First-principles data

* triclinic K2AgClF6 [P-1]: r²SCAN volume per atom 19 A^3/atom
* triclinic C7H6Cl2N2S [P-1]: r²SCAN+rVV10 volume per atom 12 A^3/atom; vs experiment: volume = 12.70 Å³/atom (291 K, diffraction)
* orthorhombic La3Ir4P4 [Immm]: r²SCAN volume per atom 19 A^3/atom
* orthorhombic PdPtCu4 [Cmcm]: r²SCAN volume per atom 13 A^3/atom
* cubic Nb6NiIr [Pm-3]: r²SCAN volume per atom 17 A^3/atom
* trigonal RbGeVBr6 [P312]: r²SCAN+U+rVV10 volume per atom 34 A^3/atom
* triclinic C32H36FeN4 [P-1]: r²SCAN+rVV10 volume per atom 8 A^3/atom
* SrRuF6 [C2]: r²SCAN volume per atom 16 A^3/atom